Computed values

PBE run on ZrGeSi2O8 (space group P3), at 4 GPa finished: average volume per atom = 17.2 Å³/atom
PBE run on HfGeSi4N8 (space group Pm) finished: average electron effective mass = 1.11 mₑ
PBEsol run on MgScAlO4 (space group No. 160) (remark: without LO-TO splitting) finished: highest optical phonon frequency at Γ = 719 cm⁻¹; vs lab value: MgScAlO4 (alloy, R-3m): highest zone-centre phonon 840 cm⁻¹ (polarised Raman scattering)
rev-vdW-DF2 run on cupric chloride (CuCl2) (space group No. 58), -3% biaxial strain parallel to (010) finished: unit-cell edge length a = 3.709 Å, unit-cell edge length b = 11.11 Å, c-axis lattice parameter = 3.185 Å, crystallographic density D_x = 3.402 g cm⁻³, mean nearest-neighbor separation = 2.253 Å, shortest Cu–neighbor distance in the first coordination shell = 2.253 Å; vs lab value: unstrained CuCl2 (C2/m): density 3386 kg/m³ (298 K)
PBEsol run on CoPd (space group No. 187), uniaxial strain ∥ [11-20]: +1.2% finished: total magnetic moment per atom = 1.11 μB/atom; vs lab value: unstrained CoPd (alloy, Fm-3m): saturation moment per atom 1.165 μB (magnetic induction)
HSE06@PBE run on ordered Ga0.4Al0.6P0.4As0.6 (space group No. 8) finished: computed electronic band gap = 2.11 eV
PBEsol run on 2H-copper(I) gallium oxide (space group No. 194), (0001)-plane biaxial strain: +3%, cell clamped out of plane (remark: without LO-TO splitting) finished: highest optical phonon frequency at Γ = 708 cm⁻¹; vs lab value: unstrained CuGaO2 (rhombohedral delafossite, R-3m): highest zone-centre phonon 729 cm⁻¹ (Raman spectroscopy)
SevenNet-0 (machine-learned potential) run on ZrSiC2 (space group No. 8) finished: lowest Γ-point phonon frequency excluding acoustic modes (imaginary reported as negative) = 71.70 cm⁻¹
PET-OMat-S (machine-learned potential) run on trisilicon tetranitride (Si3N4) (space group No. 227), lattice fixed to that of Ge3N4 finished: Hill-averaged shear modulus G_H = 141.1 GPa, E_Hill = 298.0 GPa, c11 = 222.5 GPa, c12 = 56.54 GPa, c44 = 201.3 GPa, Hill-averaged Poisson ratio = 0.056; vs lab value: unstrained Si3N4 (P63/m): Young's modulus 310 GPa (ceramic, hot-pressed, Si3N4 > 95%); unstrained Si3N4 (phase not stated): Poisson's ratio 0.24 (298 K); unstrained Si3N4 (β, P63/m): shear modulus 120 GPa (ceramic, sintered with 2 wt% Al2O3 and 6 wt% Y2O3, over 99.5% dense)
PET-OMAD-S (machine-learned potential) run on ordered Sn0.75Si0.25 (space group No. 115), -3% biaxial strain parallel to (100) finished: ΔE vs. the undeformed cell = 14.29 meV/atom, mean in-plane stress (negative in compression) = -2.439 GPa
B3LYP run on cubic Ag2O (space group Pn-3m), -2.4% biaxial strain in the (001) plane finished: computed E_g (direct) = 1.513 eV; vs lab value: unstrained Ag2O (Pn-3m): band gap 1.2 eV (300 K)
SevenNet-0 (machine-learned potential) run on Pb2TiCrO6 (space group P4/mmm) finished: Hill-averaged shear modulus G_H = 51.82 GPa, E_Hill = 139.6 GPa, c11 = 195.2 GPa, c12 = 138.2 GPa, c13 = 127.8 GPa, c33 = 192.7 GPa